DFT results

Within r2SCAN+rVV10, AuGaCl4 (C2/m) is found to have a calculated minimum vertical band gap of 1.672 eV.

Within PET-OMat-S (machine-learned potential), Hf1 O5 W1 (#6) is found to have an atomic volume of 14.3 Å^3/atom.

Within DFT (PBEsol), In1 Pd1 Sn4 Y2 (#123) (-1.5% [110] uniaxial strain) is found to have a ⟨ε_⊥⟩ of 0.517 %.

wurtzite SiGe (P63mc) (+2% biaxial strain in the (0001) plane) was studied in Tersoff (force field), where its lowest zone-center optical phonon frequency (negative if imaginary) equals 121.1 1/cm.

Within GFN1-xTB (tight binding), Al1 B3 N3 P1 (#44) (at 1.5 GPa) is found to have a calculated VBM–CBM gap of 1.68 eV.

B6 N1 P5 (#157) was studied in HSE06@PBE, where its calculated minimum vertical band gap equals 2.012 eV.

Within HSE06@PBE, Ga1 In3 S4 (#156) is found to have a calculated minimum vertical band gap of 1.567 eV.

Within DFT (PBE), F2 In2 O5 Pb3 (#139) is found to have a CBM effective mass of 0.49 m_e.

Within SevenNet-l3i5 (machine-learned potential), Ba1 Ca1 O6 Ru2 (#123) is found to have an isotropic shear modulus μ (Hill approximation) of 53.08 GPa, a Hill Young's modulus E_H of 143.0 GPa, a c11 of 251.9 GPa, a c12 of 132.2 GPa, a c13 of 119.2 GPa and a c33 of 182.3 GPa.

SnNCl (P3m1) (-1% uniaxial strain along [1-100]) was studied in PBE+D3, where its atomic volume equals 18.7 Å^3/atom.

In experiments on CuInO2 (R-3m), the volume is 13.60 Å³/atom (diffraction). Within DFT (PBE), copper indium oxide (#99) is found to have an atomic volume of 13.2 Å^3/atom.

C2 K2 Pt1 (#164) was studied in DFT (PBE), where its lowest zone-center optical phonon frequency (negative if imaginary) equals 51.67 1/cm.

Within GFN1-xTB (tight binding), hexagonal boron nitride (-2.4% [11-20] uniaxial strain) is found to have a lowest zone-center optical phonon frequency (negative if imaginary) of 17.33 1/cm.

Within HSE06@PBE, a sheet of tungsten sulfoselenide (+2.25% uniaxial strain along the shortest lattice vector, other dimensions fixed) is found to have a calculated VBM–CBM gap of 2.01 eV.

When unstrained Mg3Sb2 (P-3m1) is measured, the band gap is 0.8 eV. Within HSEsol, Mg3Sb2 (P-3m1) (-0.75% biaxial strain in the (0001) plane) is found to have a calculated VBM–CBM gap of 0.67 eV.

Within DFT (PBE), Ga2 N1 P1 (#115) is found to have a calculated VBM–CBM gap of 0.43 eV.

Within HSE06 hybrid DFT, a sheet of WMoS4 (-1.5% uniaxial strain along a shortest lattice vector) is found to have a calculated minimum vertical band gap of 2.301 eV.

Na2 Nb1 O6 Ta1 (#123) was studied in r2SCAN meta-GGA (remark: doubtful), where its CBM effective mass equals 0.43 m_e.

Mo1 P3 Ta1 W1 (#38) (+2.4% [100] uniaxial strain) was studied in PET-MAD-S 1.6 (machine-learned potential), where its atomic volume equals 15.0 Å^3/atom.

Within SevenNet-l3i5 (machine-learned potential), Al1 Mn2 Ta1 (#225) (remark: without LO-TO splitting) is found to have a highest phonon wavenumber at q = 0 (without LO–TO splitting) of 322 1/cm.

In the lab, unstrained ZnIn2Se4 (I-4) shows a volume of 26.60 Å³/atom (diffraction). Within DFT (PBEsol), ZnIn2Se4 (I-4) (-1% biaxial strain in the (001) plane) is found to have an atomic volume of 26.8 Å^3/atom.

C1 N2 V2 W1 (#6) was studied in SevenNet-l3i5 (machine-learned potential), where its lowest zone-center optical phonon frequency (negative if imaginary) equals -68.35 1/cm.

Within PET-OMat-S (machine-learned potential), LiF (Fm-3m) (-0.8% uniaxial strain along [001]) is found to have an E_strained − E_unstrained of 0.143 meV atom⁻¹ and a uniaxial stress (tension positive) of -0.690 GPa.

Within HSE06@PBE, Ge1 O6 Si2 (#5) is found to have a calculated VBM–CBM gap of 6.49 eV.